IrPS (P2_13), +2.4% uniaxial strain along [001] by DFT-PBEsol → wavenumber of the lowest-lying optical phonon at the Brillouin zone centre (negative if imaginary) 135.0 cm⁻¹
intermetallic VRh (Cmmm) by DFT (r2SCAN) (remark: doubtful: the cell may not be fully relaxed) → smallest first-neighbour distance of vanadium 2.331 Å
Zn3MoN4 (Pmn21) by DFT (LDA) → calculated direct band gap 2.398 eV
Zn2GeO4 (I-42m) by PET-OMat-S (machine-learned potential) → volume per atom 13.7 Å³/atom; vs observed: Zn2GeO4 (R-3): volume 13.41 Å³/atom (diffraction)
W2Cu (Fmmm) by DFT (r2SCAN) → bulk modulus 256 GPa
CoRh3O8 (R-3m) by HSE06+D3(BJ) → magnetic moment 0.33 Bohr magnetons per atom
Cu, +5.4% shear strain between [001] and [110] by HSEsol → DOS within ~0.2 eV of EF 0.223 states/eV per atom, average vF 14.51 10⁵ m/s, shear stress 3.859 GPa
indium aluminum nitride (InAl2N3) (P-3m1), +3% uniaxial strain along [1-100], other dimensions held by AM05 → calculated direct band gap 2.516 eV
Si2CGe (Fmm2), -0.8% uniaxial strain along [001] by MACE-MPA-0 (machine-learned potential) (remark: without LO-TO splitting) → maximum zone-center phonon frequency (no LO-TO splitting) 480 cm⁻¹
FeCu2Pt (P4/mmm) by DFT (r2SCAN) (remark: doubtful: the cell and its end members may not have kept one structure) → mixing enthalpy with respect to Pm-3m Fe3Pt and Pm-3m Cu3Pt 55.07 meV atom⁻¹
mercury sulfide (HgS) (P4_2/mnm) by r2SCAN+D3(BJ)-ATM → E_form -0.23 eV per atom; vs observed: HgS (α (cinnabar), P3121): formation enthalpy -58.2 kJ/mol (298 K)
ZnGa2S4 (P-42m) by DFT (LDA) → volume per atom 19.6 Å³/atom
intermetallic ScPd4InGa2 (P4/mmm) by hybrid DFT (HSE06) → DOS within ~0.2 eV of EF 0.355 states/eV per atom
LaLuO3 (P-6m2) by SevenNet-l3i5 (machine-learned potential) (remark: without LO-TO splitting) → maximum zone-center phonon frequency (no LO-TO splitting) 636 cm⁻¹
ZnMg4S2Se3 (Imm2) by PBE0 → calculated Eg 4.26 eV
Zn4SeTe3 (R3m) by PET-OMat-S (machine-learned potential) → wavenumber of the lowest-lying optical phonon at the Brillouin zone centre (negative if imaginary) 31.30 cm⁻¹